{"compound": "Ge₂Sb₂Te₅", "space_group": "Cm", "system": "+2.4% uniaxial deformation along [010]", "observed": "unstrained Ge2Sb2Te5 (trigonal, P-3m1): density = 6.441 g/cm³ (X-ray density)", "method": "DFT-PBEsol", "lattice constant a [Å]": 13.32, "lattice constant b [Å]": 6.152, "lattice constant c [Å]": 9.417, "density [g/cm³]": 6.210, "mean distance to the nearest neighbour [Å]": 2.842, "shortest distance from Ge to its first shell of neighbours [Å]": 2.738}
{"compound": "hexagonal LaBr3", "space_group": "P63/m", "observed": "a = 7.97, c = 4.51 Å (Y(OH)3 type), density = 5.1 g/cm³", "method": "DFT-r2SCAN", "lattice constant a [Å]": 8.071, "lattice constant c [Å]": 4.507, "density [g/cm³]": 4.945, "mean distance to the nearest neighbour [Å]": 3.101}
{"compound": "NiIn₂SnO₆", "space_group": "P6̄m2", "system": "+1.2% (0001) biaxial strain", "method": "DFT-PBEsol", "lattice constant a [Å]": 3.546, "lattice constant c [Å]": 11.47, "density [g/cm³]": 6.684, "mean distance to the nearest neighbour [Å]": 2.006, "shortest distance from In to its first shell of neighbours [Å]": 2.164, "longest distance from In to its first shell of neighbours [Å]": 2.537}
{"compound": "Zn₄SeTe₃", "space_group": "R3m", "system": "+0.75% uniaxial deformation along [0001]", "method": "DFT-PBE", "lattice constant a [Å]": 4.291, "lattice constant c [Å]": 42.35, "density [g/cm³]": 5.335, "mean distance to the nearest neighbour [Å]": 2.605, "shortest distance from Zn to its first shell of neighbours [Å]": 2.496, "longest distance from Zn to its first shell of neighbours [Å]": 2.687}
{"compound": "MoGeSi", "space_group": "P2₁/m", "system": "+2% uniaxial deformation along [100]", "method": "DFT-PBE", "lattice constant a [Å]": 6.364, "lattice constant b [Å]": 3.390, "lattice constant c [Å]": 8.519, "density [g/cm³]": 7.107, "mean distance to the nearest neighbour [Å]": 2.562, "shortest distance from Ge to its first shell of neighbours [Å]": 2.530}
{"compound": "CoCuIn₂", "space_group": "P6̄m2", "system": "pressure: 6 GPa", "method": "DFT-PBEsol", "lattice constant a [Å]": 2.968, "lattice constant c [Å]": 8.104, "density [g/cm³]": 9.458, "mean distance to the nearest neighbour [Å]": 2.627, "shortest distance from Cu to its first shell of neighbours [Å]": 2.708, "longest distance from Cu to its first shell of neighbours [Å]": 2.968}
{"compound": "Li₈PbO₆", "space_group": "R3̄", "system": "+0.8% uniaxial deformation along [0001]", "observed": "unstrained Li8PbO6 (R-3): a = 5.543, c = 15.63 Å (diffraction)", "method": "DFT-PBEsol", "lattice constant a [Å]": 5.525, "lattice constant c [Å]": 15.77, "density [g/cm³]": 4.286, "mean distance to the nearest neighbour [Å]": 1.931, "shortest distance from O to its first shell of neighbours [Å]": 1.876, "longest distance from O to its first shell of neighbours [Å]": 2.202}
{"compound": "HgS", "space_group": "P3₂21", "observed": "a = 4.149, c = 9.495 Å (α, cinnabar)", "method": "DFT-PBE", "remark": "doubtful", "lattice constant a [Å]": 4.461}
{"compound": "Ca₃Zn₆As₃BiP₂", "space_group": "P31m", "system": "+0.8% uniaxial deformation along [112̄0]", "method": "DFT-PBE", "lattice constant a [Å]": 7.299, "lattice constant c [Å]": 7.074, "density [g/cm³]": 5.104, "mean distance to the nearest neighbour [Å]": 2.604, "shortest distance from Zn to its first shell of neighbours [Å]": 2.444, "longest distance from Zn to its first shell of neighbours [Å]": 2.954}
{"compound": "HfSSe", "space_group": "C2/m", "system": "pressure: 3 GPa", "method": "PBE+D3(BJ)", "lattice constant a [Å]": 12.98, "lattice constant b [Å]": 3.605, "lattice constant c [Å]": 6.232, "density [g/cm³]": 7.459, "mean distance to the nearest neighbour [Å]": 2.561, "shortest distance from Hf to its first shell of neighbours [Å]": 2.522}
{"compound": "Ba₃Co₄Pt₄", "space_group": "Cmcm", "method": "DFT-PBE", "lattice constant a [Å]": 10.47, "lattice constant b [Å]": 7.863, "lattice constant c [Å]": 11.76}
{"compound": "Pb₂HfTiO₆", "space_group": "I4/m", "system": "-1.5% (001) biaxial strain", "method": "DFT-PBE", "lattice constant a [Å]": 5.628, "lattice constant c [Å]": 8.272, "density [g/cm³]": 9.339, "mean distance to the nearest neighbour [Å]": 2.122, "shortest distance from Ti to its first shell of neighbours [Å]": 1.959, "longest distance from Ti to its first shell of neighbours [Å]": 2.023}
{"compound": "GaAl₅N₅P", "space_group": "P3m1", "method": "DFT (LDA)", "lattice constant a [Å]": 3.190, "lattice constant c [Å]": 15.74, "density [g/cm³]": 3.657, "mean distance to the nearest neighbour [Å]": 1.929}
{"compound": "PtAg", "space_group": "P-6m2", "method": "DFT-PBEsol", "lattice constant a [Å]": 2.757, "lattice constant c [Å]": 4.754, "density [g/cm³]": 16.07, "mean distance to the nearest neighbour [Å]": 2.757, "shortest distance from Pt to its first shell of neighbours [Å]": 2.757, "longest distance from Pt to its first shell of neighbours [Å]": 2.861}
{"compound": "HfZrS₄", "system": "2D form, uniaxial ε = +2.4% along the shortest lattice translation", "method": "DFT-PBE", "lattice constant a [Å]": 3.763, "lattice constant b [Å]": 6.332, "mean distance to the nearest neighbour [Å]": 2.560, "height between the outermost atoms [Å]": 2.861, "shortest distance from S to its first shell of neighbours [Å]": 2.552, "longest distance from S to its first shell of neighbours [Å]": 2.588}
{"compound": "CsMgF₃", "space_group": "Pm3̄m", "method": "DFT-PBEsol", "lattice constant a [Å]": 4.174, "density [g/cm³]": 4.892, "mean distance to the nearest neighbour [Å]": 2.260}
{"compound": "TaWO₄", "space_group": "P6̄m2", "system": "+0.75% (0001) biaxial strain", "method": "rVV10", "lattice constant a [Å]": 2.951, "lattice constant c [Å]": 9.779, "density [g/cm³]": 9.656, "mean distance to the nearest neighbour [Å]": 2.089, "shortest distance from W to its first shell of neighbours [Å]": 2.093, "longest distance from W to its first shell of neighbours [Å]": 2.093}
{"compound": "W₃Ge₂Si₄", "space_group": "Cm", "system": "+0.75% (100) biaxial strain", "method": "DFT-r2SCAN", "lattice constant a [Å]": 12.12, "lattice constant b [Å]": 4.633, "lattice constant c [Å]": 4.615, "density [g/cm³]": 10.55, "mean distance to the nearest neighbour [Å]": 2.608, "shortest distance from W to its first shell of neighbours [Å]": 2.569}
{"compound": "Mg₂Cd₃Te₅", "space_group": "R3m", "system": "+1% uniaxial deformation along [0001]", "method": "DFT-r2SCAN", "lattice constant a [Å]": 4.601, "lattice constant c [Å]": 56.91, "density [g/cm³]": 4.888, "mean distance to the nearest neighbour [Å]": 2.819, "shortest distance from Cd to its first shell of neighbours [Å]": 2.836, "longest distance from Cd to its first shell of neighbours [Å]": 2.853}
{"compound": "TiMoN2", "space_group": "P-6m2", "system": "-0.8% biaxial strain in the (0001) plane", "method": "DFT-PBE", "lattice constant a [Å]": 2.843, "lattice constant c [Å]": 5.594, "density [g/cm³]": 7.284, "mean distance to the nearest neighbour [Å]": 2.147, "shortest distance from Mo to its first shell of neighbours [Å]": 2.136, "longest distance from Mo to its first shell of neighbours [Å]": 2.136}
{"compound": "MgCdZn₂S₄", "space_group": "P3m1", "system": "-2% uniaxial deformation along [0001]", "method": "DFT-PBE", "lattice constant a [Å]": 3.996, "lattice constant c [Å]": 12.80, "density [g/cm³]": 3.711, "mean distance to the nearest neighbour [Å]": 2.389, "shortest distance from Mg to its first shell of neighbours [Å]": 2.437, "longest distance from Mg to its first shell of neighbours [Å]": 2.446}
{"compound": "H-phase Ti₂AlC", "system": "pressure: 3 GPa", "observed": "Ti2AlC (211 MAX phase, P63/mmc) at ambient pressure: density = 4.1 g/cm³; Ti2AlC (P63/mmc) at ambient pressure: a = 3.04, c = 13.6 Å (powder, XRD)", "method": "DFT-PBE", "lattice constant a [Å]": 3.047, "lattice constant c [Å]": 13.64, "density [g/cm³]": 4.081, "mean distance to the nearest neighbour [Å]": 2.291, "mean distance from the Ti site to its 3 nearest neighbours [Å]": 2.100}
{"compound": "T′-Pr₂CuO₄", "space_group": "I4/mmm", "system": "+1.6% (001) biaxial strain", "observed": "unstrained Pr2CuO4 (tetragonal, I4/mmm): a = 3.95, c = 12.17 Å", "method": "DFT-PBE", "lattice constant a [Å]": 4.034, "lattice constant c [Å]": 11.82, "density [g/cm³]": 7.066, "mean distance to the nearest neighbour [Å]": 2.213, "shortest distance from Cu to its first shell of neighbours [Å]": 2.017, "longest distance from Cu to its first shell of neighbours [Å]": 2.017}
{"compound": "Au2Ni3Sn2", "space_group": "C2/m", "method": "DFT-PBE", "lattice constant a [Å]": 12.04, "lattice constant b [Å]": 4.051, "lattice constant c [Å]": 5.282, "density [g/cm³]": 10.96, "mean distance to the nearest neighbour [Å]": 2.595, "β of the conventional cell [°]": 108.2}